First-principles data

Calculations on triclinic C4H6N4O3S2 [P-1] (pressure: 4 GPa) with rev-vdW-DF2 yield a calculated minimum direct energy gap of 3.124 eV.
With r2SCAN, we obtain for BaPbGe2O6 [Fm-3m] (remark: doubtful: the gap is so narrow that the bands may be crossed or inverted) a calculated minimum direct energy gap of 0.191 eV.
With DD-RSH-CAM, we obtain for monoclinic PbTiGe2O7 [C2] a calculated minimum direct energy gap of 4.838 eV.
With HLE17, we obtain for monoclinic Si3C4 [C2/m] (+3% shear, axes [100] and [010]) a calculated minimum direct energy gap of 2.246 eV.
With r2SCANh, we obtain for Sn2Ge3Se2Te3 [Imm2] (+1.5% uniaxial strain along [001]) a calculated minimum direct energy gap of 0.471 eV.
With Hartree-Fock, we obtain for monoclinic C4H5F2NO2 [P21/c] (pressure: 1.5 GPa) a calculated minimum direct energy gap of 15.64 eV.
When unstrained Ba2ZnS3 (Pnma) is measured, the band gap is 3.18 eV (powder, optical absorption spectrum). With GW (G0W0 from r2SCAN), we obtain for Ba2ZnS3 [Pnma] (+0.8% biaxial strain in the (001) plane) a calculated minimum direct energy gap of 3.252 eV.
Calculations on rhombohedral Mg4ZnSeTe4 [R3m] with r2SCANh yield a calculated minimum direct energy gap of 2.631 eV.
With HSE06+D3(BJ), we obtain for monoclinic C2H6Ca [P21/c] a calculated minimum direct energy gap of 4.565 eV.
With HSE12, we obtain for rhombohedral Na5InF8 [R-3m] a calculated minimum direct energy gap of 7.332 eV.
Calculations on triclinic C4H6Cl10Ge4 [P-1] (under uniaxial strain of +1% in the [010] direction) with rVV10 yield a calculated minimum direct energy gap of 3.442 eV.
Calculations on monoclinic HfZrS2Se2 [Cm] with HSE06 yield a calculated minimum direct energy gap of 1.339 eV.